NiPS3 (C2/m) (-0.5% biaxial strain in the (001) plane) was studied in DFT (LDA) (remark: doubtful: the gap is so narrow that the bands may be inverted), where its effective mass of electrons equals 1.17 m₀.
Within DFT-PBEsol, Ti3In2Ga3 (P-6m2) (on the lattice of Sc3In2Ga3) is found to have a DOS within ~0.2 eV of EF of 0.820 states/eV per atom.
A two-dimensional structure of InYTe2Cl2 (in-plane εxx = εyy = +2.4%) was studied in revPBE (remark: doubtful), where its ionization energy equals 5.85 eV.
BaSrZrPbO6 (Pmmm) was studied in DFT (LDA), where its effective mass of electrons equals 0.31 m₀.
Within DFT (LDA), AlB5N6 (#155) (under biaxial strain of +2% in the (0001) plane) is found to have an effective mass of electrons of 0.99 m₀.
TbYAl4 (P6/mmm) (-1.2% biaxial strain in the (11-20) plane) was studied in DFT-PBEsol, where its out-of-plane strain normal to (11-20) equals 0.604 %.
Within DFT-PBEsol, LiZnNbO4 (P4122) (-0.5% biaxial strain in the (100) plane) is found to have a strain energy of 0.466 meV atom⁻¹ and a mean in-plane stress (negative in compression) of -1.091 GPa.
GeSi13 (#8) was studied in MACE-MPA-0 (machine-learned potential), where its volume equals 20.6 Å³/atom.
Within DFT-PBEsol, Ti4AlC2Sn (P-6m2) (+2.25% shear strain between [11-20] and [0001]) is found to have a theoretical energy band gap of 0.00 eV.
Within DFT (LDA), Ga6Ca (#221) is found to have a volume of 28.5 Å³/atom.
HfZr2NbO8 (P2/m) was studied in RPBE (remark: doubtful), where its DOS within ~0.4 eV of EF equals 0.332 states/eV per atom.
NbTaS4 (#164) was studied in DFT (LDA), where its DOS within ~0.4 eV of EF equals 0.474 states/eV per atom.
Within DFT-PBEsol, HfZrGe2O8 (Cm) is found to have a lowest zone-center optical phonon frequency (negative if imaginary) of 101.5 1/cm, an average electronic part of the relative permittivity of 4.111 and a long-wavelength index of refraction (isotropic average) of 2.027.
Within PBE+D3(BJ), TiZrSe4 (#10) (under biaxial strain of +3% in the (100) plane, other dimensions fixed) (remark: doubtful) is found to have a DOS within ~0.2 eV of EF of 0.173 states/eV per atom.
Within DFT (LDA), Sr2TiMnO6 (P4/mmm) (P4/mmm order with 33% unlike pairs) is found to have a maximum spin magnetic moment on a single atom of 2.489 μB and an energy relative to the ordered Fm-3m structure of 31.66 meV atom⁻¹.
Within MACE-MPA-0 (machine-learned potential), SnPbCsBr5 (#69) is found to have a volume of 37.5 Å³/atom.
Within MACE-MPA-0+D3(BJ) (machine-learned potential), HfSiO4 (#115) is found to have a volume of 10.1 Å³/atom. In the lab, HfSiO4 (I41/amd) shows a volume of 10.73 Å³/atom (diffraction).
In2SeS (#164) (under biaxial strain of -4.5% in the (0001) plane, other dimensions fixed) was studied in DFT-HSE06, where its theoretical minimum direct band gap equals 1.908 eV.
Within revTPSS, LaSi2 (P4132) is found to have a DOS within ~0.4 eV of EF of 0.665 states/eV per atom.
Within PET-MAD-S 1.6 (machine-learned potential), GeSi9 (#160) is found to have a volume of 20.4 Å³/atom.
TiHfPb2O6 (#160) was studied in DFT-PBEsol, where its hole effective mass (harmonic mean over directions) equals 0.616 m₀, its isotropic shear modulus μ (Hill approximation) equals 37.36 GPa, its VRH-averaged elastic modulus E equals 102.9 GPa and its energy relative to the Amm2 phase equals -3.10 meV atom⁻¹.
Ru2CaBaO6 (#38) was studied in DFT-PBE, where its DOS within ~0.2 eV of EF equals 0.458 states/eV per atom, its spin polarization near the Fermi level equals -4.78 % and its maximum spin magnetic moment on a single atom equals 1.280 μB.
Within Stillinger-Weber (force field), HgZnS2 (Cm) is found to have a volume of 22.3 Å³/atom.
Within DFT-PBE, Ni is found to have a bulk modulus K of 196 GPa. In the lab, it shows a bulk modulus of 176 GPa (fcc, commercial purity).